Computed values

When MgGa2SnAs4 [I-42m] is calculated with r²SCAN+rVV10, the formation energy is -0.40 eV per atom. When Sc₂Nb₂AlC₂Cl [#194] is calculated with r²SCAN, the formation energy is -0.98 eV per atom. When Ni₂₉Al₅P₅ [#47] is calculated with r²SCAN, the formation energy is -0.45 eV per atom. We ran r²SCAN+rVV10 on silicon disulfide [#15] and found that its formation energy is -0.75 eV per atom. In experiments on SiS2 (Ibam), the formation enthalpy is -250 kJ/mol (298 K, thermochemical tables). We ran r²SCAN on BaBe₂N₂ [#140] and found that its formation energy is -1.15 eV per atom. When ordered SrHf₀.₅Ti₀.₅O₃ [#14] is calculated with r²SCAN, the formation energy is -3.54 eV per atom. We ran r²SCAN+U on magnesium aluminate [#74] and found that its formation energy is -3.30 eV per atom. When MgAl2O4 (Fd-3m) is measured, the formation enthalpy is -2299.9 kJ/mol (298 K). When BaSr2GeO4(O2) [Cmc21] is calculated with r²SCAN+rVV10, the formation energy is -2.53 eV per atom.